LAK run on rhombohedral Al4AsSb3 in R3m finished: calculated Eg^dir = 1.032 eV
PBEsol run on monoclinic Ti6CN5 in P2/m finished: E_form = -1.82 eV per atom
r2SCAN run on monoclinic Nb3AsP2 in C2 (remark: doubtful: the k-mesh, or the interpolation on it, may be too coarse) finished: shortest As–neighbor distance in the first coordination shell = 2.590 Å
PBE run on monoclinic WGeSi in Pm, +1% biaxial strain in the (001) plane finished: mean atomic volume = 14.8 Å3/atom
MS2 run on tetragonal Al2Ca in I4/mmm, on the lattice of CaCd2 finished: calculated bandgap energy = 0.00 eV
AM05 run on AlB2N3 in Cmc21, at 8 GPa finished: harmonic average of the effective mass of holes over crystal directions = 1.198 m0
PBE run on alpha-PbO2-type magnesium hydride, -2% biaxial strain in the (001) plane finished: maximum distance from Mg to its first-shell neighbors = 1.971 Å, strain perpendicular to the (001) plane = 1.069 %
r²SCAN+D3(BJ)-ATM run on tetragonal SnCs2BrI5 in I4mm finished: calculated Eg^dir = 0.460 eV [experiment: SnCs2BrI5 (alloy, Fm-3m): optical gap 1.38 eV (film, UV-vis-NIR absorption edge)]
PBEsol run on orthorhombic Al4PAs3 in Pmm2 (remark: doubtful) finished: ⟨ε∞⟩ = 9.265, long-wavelength index of refraction (isotropic average) = 3.044
SevenNet-l3i5 (machine-learned potential) run on monoclinic Ru3PdGeSi3 in Pm finished: mean atomic volume = 14.3 Å3/atom
MACE-MPA-0 (machine-learned potential) run on trigonal GaInP2 in P3m1 finished: mean atomic volume = 23.9 Å3/atom
PBEsol run on trigonal InGaCu2O4 in P-3m1 finished: lowest Γ-point phonon frequency excluding acoustic modes (imaginary reported as negative) = 41.26 cm^-1
r2SCAN run on tetragonal SnTiBa2O6 in P4/mmm, +1% biaxial strain in the (001) plane finished: mean atomic volume = 13.7 Å3/atom
MACE-MPA-0 (machine-learned potential) run on orthorhombic TaLuLa2O7 in Cmmm finished: E_form = -3.47 eV per atom
PET-OMat-S (machine-learned potential) run on wurtzite boron nitride, -2.25% biaxial strain in the (0001) plane finished: lowest Γ-point phonon frequency excluding acoustic modes (imaginary reported as negative) = 460.6 cm^-1
rSCAN run on NaAgCl2 in P-3m1 (remark: doubtful: it includes the strain energy of another functional's geometry) finished: total-energy difference E − E(ordered P3m1) = -2.779 meV atom⁻¹
PBE run on TiNbRu2 in Fm-3m, at 15 GPa finished: lowest Γ-point phonon frequency excluding acoustic modes (imaginary reported as negative) = 195.2 cm^-1
PBE+U run on Sr2Mg2MnF10 in C2/m finished: maximum site-projected spin moment = 4.670 μB
PBE run on tetragonal HfBa2O4 in I4/mmm (remark: without LO-TO splitting) finished: highest-frequency Γ mode without LO–TO splitting = 523 cm^-1
r2SCAN run on monoclinic Sn2InCu3Ag2 in Pm, at 1.5 GPa finished: density of states N(E) averaged over approximately EF ± 0.2 eV = 0.322 states/eV per atom
PBE run on cubic CuZr in Pm-3m finished: mean atomic volume = 17.4 Å3/atom
r2SCAN run on monoclinic Pd2PSb2Cl in P2_1 finished: density of states N(E) averaged over approximately EF ± 0.4 eV = 0.274 states/eV per atom
revTPSS run on Ru3Co in Imm2 (remark: doubtful: it includes the strain energy of another functional's geometry) finished: E_form = 0.11 eV per atom
GLLB-SC run on Li4TiO4 in Cmcm, -0.5% uniaxial strain along [001] (remark: doubtful) finished: harmonic average of the effective mass of holes over crystal directions = 2.486 m0